Computed values

ordered MgSe₀.₂S₀.₈ in R3̄m by G0W0 with spin-orbit coupling => calculated bandgap energy 3.73 eV
Li3Nd3Te2O12 in Ia-3d by HSE06 (remark: 4f levels left out) => calculated bandgap energy 5.25 eV
BiSbTe₂ in P3m1 by HSE06 => calculated bandgap energy 0.00 eV
chalcopyrite CdSiAs2 in I-42d by HSE06+D3 => calculated bandgap energy 1.69 eV [lab value: band gap = 1.6 eV]
CuTi₈O₁₀(O₂)(SO₄)₇ in P1 by HSE06 => calculated bandgap energy 1.84 eV
TiBe₁₆Ge₇Si₈P₃₂ in I4̄, start: r²SCAN by GW (G₀W₀@r²SCAN) => calculated bandgap energy 1.92 eV
Ti₁₅MoS₃₂ in R3̄m by HSE06 => calculated bandgap energy 0.46 eV
Lu₂PdO₄ in Cmce by G0W0 with spin-orbit coupling => calculated bandgap energy 1.95 eV
Al3SiCN3 in P3m1 by HSE06 => calculated bandgap energy 4.78 eV
LaGeS₃ in P2₁/c, start: r²SCAN by GW (G₀W₀@r²SCAN) => calculated bandgap energy 3.53 eV
SrPtTeO₆ in P312 by r2SCAN => calculated bandgap energy 2.72 eV
Ti₂Sn₃O₁₀ in P4̄2₁m by HSE06 => calculated bandgap energy 3.42 eV
CoB12S11O54 in P1 by HSE06 => calculated bandgap energy 2.49 eV
CaCu₂SiSe₄ in Pmn2₁ by HSE06 => calculated bandgap energy 2.44 eV
cubic perovskite strontium hafnate by evGW0 => calculated bandgap energy 6.33 eV [lab value: band gap = 6.1 eV (cubic perovskite)]
Ga7Te10 in R32 by HSE06 => calculated bandgap energy 1.59 eV
Ag2CdSiSe2S2 in C2 by G0W0 with spin-orbit coupling => calculated bandgap energy 1.88 eV
Zr₇O₁₁N₂ in P1 by G0W0 with spin-orbit coupling => calculated bandgap energy 4.80 eV
MoAl₂ in C2/c by r2SCAN => calculated bandgap energy 0.00 eV [lab value: MoAl2 (phase not stated): band gap = 0 eV (metallic, no gap)]
Mg₂Ag₅Cd in P4/mmm by r²SCAN+rVV10 => calculated bandgap energy 0.00 eV
Hf3AuN in Cmcm by HSE06 => calculated bandgap energy 0.00 eV
CaAsP₂ in P1̄ by HSE06 => calculated bandgap energy 0.00 eV
La₄PtSi₅O₁₈ in P1 by HSE06 => calculated bandgap energy 2.58 eV
MgCd4S5 in I-4 by HSE06 => calculated bandgap energy 2.55 eV